First-principles data

With r²SCAN, we obtain for Cr3AlB4 in Pmmm a volumetric expansion from zero-point vibrations relative to the static lattice of 0.94 % of volume, a volume V at T = 300 K of 8.83 Å³ per atom, a mass density at 300 K of 5.31 g/cm³, a bulk modulus without zero-point or thermal effects of 219 GPa, a K(T = 0 K) of 210 GPa and a K(T = 300 K) of 208 GPa. When it is measured, the volume is 8.83 Å³/atom (diffraction).